First-principles data

[WC] As1 Hf2 Ti2 (space group P-3m1) (remark: doubtful: it includes the strain energy of another functional's geometry): formation enthalpy = -0.18 eV atom⁻¹
[DFT-LDA] Rb2CsIrO6 (space group Fm-3m): mean atomic volume = 18.8 Å3/atom
[WC] Hg2 Pb1 Te4 Zn1 (space group R3m): conduction-band effective mass = 0.10 m_0
[HSE06+D3(BJ)] Cu1 S3 Sn1 (space group R-3), uniaxial strain ε = -2.25% along [0001]: theoretical band-gap energy = 0.00 eV
[rSCAN] Pt3Pb (space group Pm-3m), on the lattice of Pt3Al: density of states within about 0.2 eV of the Fermi energy = 0.238 states/eV per atom, mean Fermi velocity ⟨v_F⟩ = 3.666 10⁵ m/s
[r2SCAN meta-GGA] Zr2InN MAX phase, (11-20) biaxial strain, ε = -1%: length of lattice vector a = 3.273 Å, c-axis lattice parameter = 14.75 Å, mass per unit volume = 7.491 g/cc, nearest-neighbor distance averaged over all atoms = 2.466 Å, min. Zr–1NN distance = 2.256 Å, maximum first-shell bond length around zirconium = 2.275 Å; vs observed: unstrained Zr2InN (MAX phase, P63/mmc): a = 3.27, c = 14.83 Å; unstrained Zr2InN (hexagonal, P63/mmc): density = 7.53 g/cm³ (X-ray density)
[DFT (PBEsol)] Mg1 S3 Se1 Zn3 (space group R3m): mean atomic volume = 20.8 Å3/atom
[r2SCAN meta-GGA] Al1 B3 Ga1 N5 (space group R3m), 20 GPa (remark: without LO-TO splitting): maximum zone-center phonon frequency (no LO-TO splitting) = 1304 cm^-1
[r²SCAN+D3(BJ)] TaZr2Se6 (space group P-3m1): formation enthalpy = -1.32 eV atom⁻¹
[PET-OMat-S (machine-learned potential)] Al1 I6 K2 Tl1 (space group R3): formation enthalpy = -1.07 eV atom⁻¹
[DFT (PBEsol)] defect chalcopyrite MnGa2S4: mean atomic volume = 21.0 Å3/atom; vs observed: MnGa2S4 (C2/c): volume = 20.77 Å³/atom (diffraction)
[HSE06 hybrid DFT] N3 Ti2 Y1 (space group I4/mmm), 4.5 GPa: min. optical phonon freq. at Γ (imag. as negative) = 193.5 cm^-1
[r2SCAN meta-GGA] B7P3As2Sb2 (space group R3m): min. optical phonon freq. at Γ (imag. as negative) = 69.33 cm^-1, average lattice thermal conductivity at 300 K = 149.7 W/(m K), κ_lat ⊥ c at 300 K = 197.8 W/(m K), lattice contribution to the c-axis thermal conductivity at 300 K = 53.42 W/(m K), mean phonon thermal conductivity κ_ph at 300 K, excluding phonon-isotope scattering = 172.8 W/(m K)
[PBEsol0] As1 Mg2 P3 Si2 (space group C2): theoretical band-gap energy = 2.50 eV
[HSE06 hybrid DFT] Al3 Nb1 Pd6 Ta2 (space group Cmmm): mean atomic volume = 15.0 Å3/atom
[PET-MAD-S 1.6 (machine-learned potential)] Al1 Ga4 P2 Sb3 (space group Cm): mean atomic volume = 25.2 Å3/atom
[HISS] Al3 B1 N2 P2 (space group P3m1): min. optical phonon freq. at Γ (imag. as negative) = 101.9 cm^-1
[r²SCAN+rVV10] Br3 I1 O2 Ru2 (space group P1): formation enthalpy = -0.80 eV atom⁻¹
[DFT (PBEsol)] SrNi2Ga3 (space group P6/mmm): mean atomic volume = 16.4 Å3/atom
[DFT-LDA] Li5 P1 Te1 (space group P4/mmm): theoretical band-gap energy = 1.03 eV
[DFT (PBEsol)] NbVO5 (space group Ama2), +2.4% biaxial strain in the (001) plane: mean atomic volume = 20.3 Å3/atom
[DFT-LDA] I6 Sn1 Sr2 (space group C2/m), (001) biaxial strain, ε = -1.5%: E(ε) − E(0) = 1.657 meV/atom, average in-plane stress (tensile positive) = -0.463 GPa
[OFR2] N1 Ta1 (space group Cmcm): mean atomic volume = 10.7 Å3/atom; vs observed: N1 Ta1 (P6/mmm): volume = 11.28 Å³/atom (diffraction)
[DFT (PBEsol)] Ag2 S1 Te1 (space group Cmc21): min. optical phonon freq. at Γ (imag. as negative) = 27.45 cm^-1
[rSCAN] Nb1 Si2 (space group Cmcm), (001) biaxial strain, ε = +2.4%: density of states within about 0.2 eV of the Fermi energy = 0.396 states/eV per atom
[HSE06 hybrid DFT] Cd1 Hg1 S4 Zn2 (space group Cm), 4 GPa: length of lattice vector a = 14.49 Å, unit cell dimension b = 3.908 Å, c-axis lattice parameter = 6.840 Å, mass per unit volume = 5.519 g/cc, nearest-neighbor distance averaged over all atoms = 2.361 Å, min. Hg–1NN distance = 2.493 Å
[vdW-DF2] Ag4 In2 La1 (space group I4/mmm): formation enthalpy = -0.17 eV atom⁻¹
[DFT (PBEsol)] half-Heusler TiNiGe: theoretical band-gap energy = 0.65 eV
[PET-MAD-S 1.6 (machine-learned potential)] Al1 Cu2 In3 Y6 (space group I4mm): Hill-averaged shear modulus G_H = 30.59 GPa, E_VRH = 78.60 GPa, elastic constant C11 = 103.2 GPa, elastic constant C12 = 30.47 GPa, elastic constant C13 = 49.38 GPa, elastic constant C33 = 82.74 GPa
[vdW-DF-cx] C1 Cl4 (space group I-42m): formation enthalpy = -0.31 eV atom⁻¹
[SevenNet-0 (machine-learned potential)] Bi1 K2 O6 Ru1 (space group Fm-3m): formation enthalpy = -1.19 eV atom⁻¹
[r2SCAN meta-GGA] RaCaPd2O6 (space group P3m1): formation enthalpy = -1.53 eV atom⁻¹